{"formula": "Al4CuNiW2", "sg": "No. 123", "xc": "LDA", "near-Fermi-level density of states (DOS, window half-width ≈ 0.4 eV) [states/eV per atom]": 0.750}
{"formula": "In2TeS", "sg": "Pmn21", "xc": "LAK", "remark": "doubtful: the k-points may have missed a band edge, or a crossing of bands", "electron band mass [m0]": 0.28}
{"formula": "Sr3GaN3", "sg": "P63/m", "xc": "PBE", "Hill-averaged shear modulus G_H [GPa]": 37.49, "Hill-averaged Young's modulus [GPa]": 93.22, "C11 [GPa]": 106.7, "C12 [GPa]": 27.61, "C13 [GPa]": 40.31, "C33 [GPa]": 117.7}
{"formula": "AlInCu2O4", "sg": "No. 12", "xc": "PBEsol", "volume per atom [Å3/atom]": 12}
{"formula": "Hf3SnO8", "sg": "No. 12", "xc": "SevenNet-l3i5 (machine-learned potential)", "volume per atom [Å3/atom]": 13}
{"formula": "V2LuYO8", "sg": "No. 82", "xc": "PBE", "calculated density [g/cm3]": 5.803, "average nearest-neighbour interatomic distance [angstrom]": 1.839, "cell length a [angstrom]": 5.030, "cell parameter along the c axis [angstrom]": 11.17, "average distance from Lu to its 8 nearest neighbors [angstrom]": 2.336, "average distance from Y to its 8 nearest neighbors [angstrom]": 2.373}
{"formula": "wurtzite InSb", "sg": "P63mc", "case": "(10-10) surface, 7.9 Å film", "xc": "LDA", "surface energy per unit area [J/m²]": 0.4}
{"formula": "GeSi7", "sg": "No. 146", "case": "substitutional antimony on the germanium site (SbGe), 1-in-4 replacement", "xc": "revPBE", "remark": "doubtful: it includes the strain energy of another functional's geometry", "substitution energy [eV]": 0.6}
{"formula": "AlBaGe", "sg": "No. 187", "lab value": "a = 4.351, c = 5.14 Å (experimental lattice constant quoted from Evans et al.)", "xc": "r2SCAN", "cell length a [angstrom]": 4.349, "cell parameter along the c axis [angstrom]": 5.207}
{"formula": "t-barium tetrafluorostannate", "case": "ultrathin sheet, 2-layer-thick film", "xc": "PBE+D3", "electron band mass [m0]": 0.47}
{"formula": "(010)-oriented vanadium-gallium surface", "sg": "No. 65", "case": "4.2 Å thick", "xc": "r2SCAN+rVV10", "electron work function [eV]": 4.6}
{"formula": "(010)-oriented Ge2N2O surface", "sg": "No. 36", "case": "5.8 Å thick", "xc": "HSE06", "theoretical energy gap [eV]": 2.8}
{"formula": "ZnSn5O6", "sg": "No. 25", "case": "ultrathin sheet, 1 monolayer", "xc": "r2SCAN+rVV10", "remark": "doubtful", "E_vac − E_VBM [eV]": 5.4}
{"formula": "cristobalite silica", "sg": "No. 92", "lab value": "volume = 14.27 Å³/atom (296 K, diffraction)", "xc": "Vashishta (force field)", "volume per atom [Å3/atom]": 14}
{"formula": "SnCd2GeO6", "sg": "No. 146", "case": "substitutional antimony on the germanium site (SbGe), 1-in-4 replacement", "xc": "r2SCAN", "theoretical width of the largest electronic gap close to E_F [eV]": 1.143, "theoretical highest occupied to lowest unoccupied eigenvalue gap [eV]": 0.000}
{"formula": "(100)-oriented W3VGe2Si6 surface", "sg": "No. 12", "case": "3.9 Å thick", "xc": "PBEsol", "surface energy per unit area [J/m²]": 2.2}
{"formula": "B27 titanium monosilicide", "xc": "TPSS", "near-Fermi-level density of states (DOS, window half-width ≈ 0.4 eV) [states/eV per atom]": 0.405}
{"formula": "In2PN", "sg": "No. 115", "xc": "r2SCAN", "Hill-averaged shear modulus G_H [GPa]": 39.06, "Hill-averaged Young's modulus [GPa]": 102.9, "excess enthalpy over a mechanical mixture of F-43m InP and F-43m InN [meV/atom]": 158.2, "Poisson's ratio from the Hill-averaged bulk and shear moduli": 0.318, "polycrystalline longitudinal sound velocity [km s⁻¹]": 5.091, "aggregate shear-wave velocity V_S [km s⁻¹]": 2.633}
{"formula": "(100)-oriented niobium diarsenide surface", "sg": "No. 12", "case": "16.4 Å thick", "xc": "PBE", "electron work function [eV]": 4.7}
{"formula": "PbCdPt", "case": "thin (110)-oriented layer, ca. 9 Å thick, outermost cadmium exchanged for mercury", "xc": "revPBE", "electron work function [eV]": 4.2}
{"formula": "VNiTe4", "sg": "No. 11", "xc": "PBEsol", "shortest interatomic contact [angstrom]": 2.529}
{"formula": "HfSnMoS6", "case": "sheet", "xc": "revPBE", "conduction band minimum below the vacuum level [eV]": 5.4}
{"formula": "In3Se2S", "sg": "No. 8", "case": "ultrathin sheet, 1 monolayer", "xc": "r2SCAN+D3(BJ)", "remark": "doubtful", "E_vac − E_VBM [eV]": 6.3}
{"formula": "Ni3Fe", "case": "(111) film, about 8 Å thick, with Pd for the outermost Ni", "xc": "revPBE", "remark": "doubtful", "electron work function [eV]": 4.9}
{"formula": "BaMn2P2", "sg": "I4/mmm", "xc": "vdW-DF-C09", "net magnetic moment μ [μB/atom]": 0.5}
{"formula": "Ge4SSeTe2", "sg": "Pm", "xc": "rev-vdW-DF2", "volume per atom [Å3/atom]": 25}
{"formula": "(001)-oriented Al2Cu3 surface", "sg": "No. 12", "case": "10.3 Å thick", "xc": "PBEsol", "electron work function [eV]": 4.5}
{"formula": "Ga2CO", "sg": "No. 156", "case": "neutral carbon vacancy (VC), relative to the pure elements, supercell of 36 atoms", "xc": "PBE", "defect formation enthalpy ΔH_f [eV]": -0.6}
{"formula": "thallium(I) oxide", "sg": "No. 166", "case": "ultrathin sheet, 2-layer-thick film", "xc": "r2SCAN+D3(BJ)", "conduction band minimum below the vacuum level [eV]": 3.8}
{"formula": "titanium dioxide", "case": "thin (110)-oriented layer, ca. 10 Å thick, outermost oxygen exchanged for selenium", "xc": "PBE", "electron work function [eV]": 5.5}
{"formula": "(110)-oriented Ti2CN surface", "sg": "No. 123", "case": "6.4 Å thick", "xc": "PBE", "surface energy per unit area [J/m²]": 1.4}
{"formula": "(11-20)-oriented delafossite copper indium oxide surface", "case": "6.7 Å thick", "xc": "PBE", "E_vac − E_VBM [eV]": 4.8}